DFT results

Crystal & Space group & Case & Theory & Remark & Theoretical band gap [eV] & measured \\
\hline
Li$_{3}$BiS$_{4}$ & I$\bar{4}$2m & - & GW (G0W0 from r2SCAN) & - & 2.57 & - \\
ZrTiO$_{4}$ & C2 & under biaxial strain of +3% in the (001) plane, other dimensions fixed & SCAN & - & 3.30 & unstrained ZrTiO4 (alloy, Pbcn): band gap 3.65 eV (diffuse reflectance at room temperature) \\
S & P3$_{2}$21 & - & HSE06+D3 & - & 3.45 & S (orthorhombic, Fddd): band gap 2.6 eV \\
HfMo$_{3}$N$_{4}$ & I4/mmm & - & HSE06 hybrid DFT & - & 0.00 & - \\
Al$_{5}$C$_{3}$N & P6$_{3}$mc & - & r2SCAN+rVV10 & - & 1.12 & Al5C3N (alloy, P63/mmc): band gap 2.2 eV \\
ZrSe$_{2}$ & P2$_{1}$/m & at the lattice parameters of ZrS$_{2}$ & HSE06 hybrid DFT & - & 0.75 & unstrained ZrSe2 (1T, P-3m1): band gap 1.2 eV \\
PbGe$_{4}$SSe$_{4}$ & R3m & - & DFT-LDA & - & 0.25 & - \\
Al4P2AsSb & Amm2 & - & HSE06 hybrid DFT & - & 1.09 & - \\
MgTiO$_{3}$ & Pnma & at the lattice parameters of MgSiO$_{3}$ & r2SCAN+rVV10 & - & 3.03 & unstrained MgTiO3 (R-3): band gap 3.7 eV (298 K) \\
TiAuSi$_{2}$ & P4/mmm & at the lattice parameters of TiAuAl$_{2}$ & HISS+SOC & - & 0.00 & - \\
CaMgK$_{2}$I$_{6}$ & Pm & at the lattice parameters of CaMgTl$_{2}$I$_{6}$ & HISS & - & 4.37 & - \\
CuGaSTe & P-3m1 & - & rVV10 & - & 0.00 & - \\
Zn$_{4}$SiGe$_{3}$N$_{8}$ & P1 & - & HSE12s & - & 3.95 & - \\
LuZnPO & R-3m & -2.4% uniaxial strain along [1-100] & HSE06 hybrid DFT & - & 1.59 & - \\
Ta3AsP2 & Fdd2 & - & r2SCAN+SOC & - & 0.00 & - \\
WCu$_{5}$ & P$\bar{6}$2m & at the lattice parameters of WRu$_{5}$ & r2SCAN+SOC & - & 0.00 & - \\
Pb$_{5}$SSe$_{3}$Te & I4mm & - & B1WC & - & 1.00 & - \\
CsHI2 & C2/c & - & r2SCAN+rVV10 & - & 4.39 & - \\
Cs2AgCl7 & I4/mmm & +2.4% uniaxial strain along [001], other dimensions held & DD-RSH-CAM & - & 2.61 & - \\
LiInTe$_{2}$ & P$\bar{3}$m1 & uniaxial strain ∥ [11$\bar{2}$0]: +0.75% & HSE06 hybrid DFT & - & 0.75 & unstrained LiInTe2 (chalcopyrite, I-42d): band gap 1.46 eV \\
Mg$_{2}$ZnO$_{3}$ & Immm & 2 GPa & HSE06 hybrid DFT & - & 4.81 & - \\
Mg$_{2}$CdZnSeS$_{3}$ & Cm & - & DD-r2SCANH & - & 3.94 & - \\
Al$_{4}$N$_{3}$P & P$\bar{4}$3m & 4 GPa & revPBE0 & doubtful & 1.29 & - \\
TiTa$_{3}$ & Cmcm & - & MS1 & - & 0.00 & - \\